tetragonal H2O in P42nm, +3.6% uniaxial deformation along [001] | HSE06 hybrid DFT | computed minimum direct energy gap 7.585 eV; vs measured: unstrained H2O (ice, P63/mmc): optical gap 7.4 eV (ultraviolet absorption edge)
SnGe in P63mc | DFT-LDA | volume per atom 27.6 Å^3/atom
SnGeSSe, two-dimensional (2D) nanosheet, uniaxially strained by +2% along a shortest lattice vector | DFT (PBEsol) | E_vac − E_VBM 4.75 eV
Hf3V2S2Se8 in P3m1 | vdW-DF-cx | net magnetization 0.14 μB/atom
trigonal Al2LaGe2 in P-3m1 | PET-OMat-S (machine-learned potential) | ΔEf -0.49 eV/atom
In2TeS in Fmmm, -1.6% uniaxial strain along [001] | PET-MAD-S 1.6 (machine-learned potential) | volume per atom 29.7 Å^3/atom
tetragonal AlIn2NAs2 in I-4m2 | DFT (PBE) | ΔEf -0.08 eV/atom
orthorhombic GeSi7 in Pmm2 | DFT (PBE) | reciprocal of the direction-averaged inverse hole effective mass 0.208 m_0
hexagonal Co9Rh2Ir in P-62m, biaxially strained by +2.25% in the (0001) plane | DFT-LDA (remark: doubtful: the average over energy may be far from the value at the Fermi level itself, and can even change the other way) | N(E) within ~0.4 eV of EF 1.299 states/eV per atom
rhombohedral HfBaGeCl in R3m | DFT (PBEsol) | volume per atom 25.6 Å^3/atom
rock-salt CuCl | DFT (PBEsol) | volume per atom 15.8 Å^3/atom; vs measured: CuCl (P63mc): volume 21.25 Å³/atom (diffraction)
rhombohedral Zn3CdMg2O6 in R3, +1.2% uniaxial deformation along [0001] | DFT (PBE) | computed minimum direct energy gap 1.270 eV
monoclinic ReMo3S6Se2 in Cm, applied [100]–[010] shear of +3% | r²SCAN+D3(BJ) | mean nearest-neighbour (NN) spacing 2.408 Å | shortest bond length from Re to its first coordination sphere 2.356 Å | maximum first-shell Re–neighbour separation r_max 2.490 Å
zinc-blende SiGe | SevenNet-l3i5 (machine-learned potential) | bulk modulus B 79 GPa
Rb4HgP2 in R-3m | PET-OMAD-S (machine-learned potential) | volume per atom 38.8 Å^3/atom
cubic CdMg3O4 in Pm-3m | HSE06 hybrid DFT | computed minimum direct energy gap 4.717 eV